DFT results

CdNa6I8 [Fm-3m, no. 225] was studied in r²SCAN+D3(BJ), where its Poisson's ratio (Hill average) equals 0.249, its longitudinal speed of sound in a polycrystal equals 2.693 km/s, its transverse speed of sound in a polycrystal equals 1.558 km/s and its elastic Debye temperature equals 158.7 K.
Within PBEsol, BaS [Fm-3m, no. 225] (cell parameters taken from PbS) is found to have a Poisson's ratio (Hill average) of 0.361.
rock-salt VN was studied in WC, where its Poisson's ratio (Hill average) equals 0.284, its longitudinal speed of sound in a polycrystal equals 9.495 km/s, its transverse speed of sound in a polycrystal equals 5.212 km/s and its elastic Debye temperature equals 845.0 K. When it is measured, the Debye temperature is 527 K (NaCl type, 298 K, diffraction, X-ray Debye-Waller factors). When VN (Fm-3m) is measured, the Poisson's ratio is 0.256 (film, VRH average of measured elastic constants).
NiCuV6 [Pm-3, no. 200] was studied in PBE, where its Poisson's ratio (Hill average) equals 0.298, its longitudinal speed of sound in a polycrystal equals 6.675 km/s, its transverse speed of sound in a polycrystal equals 3.581 km/s and its elastic Debye temperature equals 507.5 K.
Within r2SCAN, cubic perovskite SnCsCl3 is found to have a Poisson's ratio (Hill average) of 0.315, a longitudinal speed of sound in a polycrystal of 3.449 km/s, a transverse speed of sound in a polycrystal of 1.792 km/s and an elastic Debye temperature of 183.2 K.
Within r2SCAN, cubic Laves phase Al2La is found to have a Poisson's ratio (Hill average) of 0.216, a longitudinal speed of sound in a polycrystal of 5.348 km/s, a transverse speed of sound in a polycrystal of 3.220 km/s and an elastic Debye temperature of 376.1 K. In the lab, Al2La (Fd-3m) shows a Debye temperature of 352 K (calorimetric, low-temperature heat capacity).
GaSc3N4 [P-43m] was studied in PBEsol, where its Poisson's ratio (Hill average) equals 0.365, its longitudinal speed of sound in a polycrystal equals 7.317 km/s, its transverse speed of sound in a polycrystal equals 3.377 km/s and its elastic Debye temperature equals 475.4 K.
Within PBE, TaCu3Se4 [P-43m, no. 215] is found to have a Poisson's ratio (Hill average) of 0.234, a longitudinal speed of sound in a polycrystal of 3.185 km/s, a transverse speed of sound in a polycrystal of 1.878 km/s and an elastic Debye temperature of 215.8 K.